GFN1-xTB (tight binding) gives C [Fd-3m, no. 227] (biaxial ε∥ = +0.8%, (001) plane) a mean atomic volume of 6 Å^3/atom. Measurements on unstrained C (Fd-3m) find a volume of 5.67 Å³/atom (diffraction). PBE0 gives B2AsSb [P-4m2] a calculated Eg (direct) of 2.192 eV.